Calculated properties

Calculations on hexagonal Mg3Au (P63/mmc) (under biaxial strain of +1.6% in the (0001) plane) with r2SCAN+D3(BJ) yield a density of states within about 0.2 eV of the Fermi level of 0.301 states/eV per atom.
Calculations on tetragonal Zr2Pd3AlCl2 (I-4m2) (keeping the Ti2Pd3AlCl2 lattice) with optB88-vdW yield a density of states within about 0.2 eV of the Fermi level of 0.593 states/eV per atom.
Calculations on VAg3 (Pm-3m) (+1% uniaxial strain along [111], other dimensions held) with DFT-PBEsol yield a density of states within about 0.2 eV of the Fermi level of 0.715 states/eV per atom, a mean Fermi velocity of 3.327 10⁵ m/s, a spin polarisation near the Fermi level of 40.37 % and a largest spin moment on one atom of 2.997 μB.
Calculations on bcc antimony with DFT-PBEsol yield a density of states within about 0.2 eV of the Fermi level of 0.594 states/eV per atom and a mean Fermi velocity of 14.70 10⁵ m/s.
With r2SCAN+D3(BJ), we obtain for NdAuPb (P63mc) a density of states within about 0.2 eV of the Fermi level of 1.615 states/eV per atom, a spin polarisation near the Fermi level of 79.49 % and a largest spin moment on one atom of 3.039 μB.
With DFT-PBE, we obtain for alpha-MnTe (P63/mmc) (-2% biaxial strain in the (0001) plane) (remark: doubtful) a density of states within about 0.2 eV of the Fermi level of 0.091 states/eV per atom.
Calculations on tetragonal La2RuAlO6 (I4/m) ((001) biaxial strain, ε_∥ = +1.5%, ε_⊥ = 0) with DFT-PBEsol yield a density of states within about 0.2 eV of the Fermi level of 0.432 states/eV per atom, a spin polarisation near the Fermi level of -85.59 %, a largest spin moment on one atom of 0.711 μB, an energy relative to the unstrained cell of 6.621 meV/atom and a mean in-plane stress, positive in tension of 6.154 GPa.
With DFT (LDA), we obtain for CsCl-type CoSi (Pm-3m) (+2.4% biaxial strain in the (111) plane) a density of states within about 0.2 eV of the Fermi level of 0.872 states/eV per atom, a mean Fermi velocity of 2.493 10⁵ m/s, a spin polarisation near the Fermi level of -54.43 %, a largest spin moment on one atom of 0.481 μB, an energy relative to the unstrained cell of 11.50 meV/atom and a mean in-plane stress, positive in tension of 7.464 GPa.
Calculations on tetragonal CoAl3 (P4/mmm) with DFT-r2SCAN yield a density of states within about 0.2 eV of the Fermi level of 0.404 states/eV per atom and a mean Fermi velocity of 6.143 10⁵ m/s.
With DFT (LDA), we obtain for tetragonal Sr2MnCoO6 (P4/mmm) a density of states within about 0.2 eV of the Fermi level of 0.638 states/eV per atom, a spin polarisation near the Fermi level of 16.62 % and a largest spin moment on one atom of 2.194 μB.
With TPSS, we obtain for fluorite-type yttrium dihydride a density of states within about 0.2 eV of the Fermi level of 0.223 states/eV per atom and a mean Fermi velocity of 6.505 10⁵ m/s.
With DFT-PBE, we obtain for fcc nickel (under biaxial strain of +0.8% in the (111) plane) a density of states within about 0.2 eV of the Fermi level of 1.715 states/eV per atom, a mean Fermi velocity of 2.730 10⁵ m/s, a spin polarisation near the Fermi level of -79.51 %, a largest spin moment on one atom of 0.630 μB, an energy relative to the unstrained cell of 1.686 meV/atom and a mean in-plane stress, positive in tension of 3.182 GPa. In the lab, unstrained Ni (Fm-3m) shows an ordered moment of 0.62 μB (for Ni, neutron scattering).
With DFT-PBEsol, we obtain for tetragonal MgGeSi2N4 (I-4) (remark: doubtful) a density of states within about 0.2 eV of the Fermi level of 0.049 states/eV per atom.
With DFT-PBE, we obtain for orthorhombic TaWMo2P4 (Pmm2) ((001) biaxial strain, ε_∥ = +1.6%, ε_⊥ = 0) a density of states within about 0.2 eV of the Fermi level of 0.398 states/eV per atom, an energy relative to the unstrained cell of 12.52 meV/atom and a mean in-plane stress, positive in tension of 8.265 GPa.
Calculations on tetragonal Ni6InAs (P4/mmm) with WC (remark: doubtful) yield a density of states within about 0.2 eV of the Fermi level of 0.591 states/eV per atom.
With DFT-PBE, we obtain for a sheet of ZrTiSe3Te a density of states within about 0.2 eV of the Fermi level of 0.249 states/eV per atom.
With DFT-PBEsol, we obtain for FeB-type hafnium monosilicide (under biaxial strain of +1.5% in the (001) plane) a density of states within about 0.2 eV of the Fermi level of 0.223 states/eV per atom and a mean in-plane stress, positive in tension of 4.695 GPa.
With PBE+rVV10L, we obtain for trigonal Zr2S3Te (P3m1) a density of states within about 0.2 eV of the Fermi level of 0.507 states/eV per atom.
Calculations on rhombohedral CoCu (R-3m) ([11-20] axis strained uniaxially by -0.75%) with DFT (LDA) yield a density of states within about 0.2 eV of the Fermi level of 1.061 states/eV per atom, a mean Fermi velocity of 3.256 10⁵ m/s, a spin polarisation near the Fermi level of -65.46 % and a largest spin moment on one atom of 1.550 μB.
Calculations on monoclinic TiNbGe2Si2 (C2) (under biaxial strain of +1.6% in the (100) plane) with revPBE yield a density of states within about 0.2 eV of the Fermi level of 0.315 states/eV per atom.
Calculations on tetragonal CuO (cupric oxide) (P42/mmc) (under biaxial strain of -0.75% in the (001) plane) with DFT-PBE yield a density of states within about 0.2 eV of the Fermi level of 0.559 states/eV per atom, a mean Fermi velocity of 2.969 10⁵ m/s, an energy relative to the unstrained cell of 1.270 meV/atom and a mean in-plane stress, positive in tension of -1.445 GPa.
With DFT-PBE, we obtain for rhombohedral Zr2Ta3N5 (R-3m) (remark: doubtful) a density of states within about 0.2 eV of the Fermi level of 0.429 states/eV per atom.
Calculations on NaCl-type indium monotelluride with WC yield a density of states within about 0.2 eV of the Fermi level of 0.488 states/eV per atom and a mean Fermi velocity of 9.608 10⁵ m/s.
With DFT-PBE, we obtain for VSi4C5 (R3m) a density of states within about 0.2 eV of the Fermi level of 0.209 states/eV per atom, a spin polarisation near the Fermi level of -22.97 % and a largest spin moment on one atom of 0.498 μB.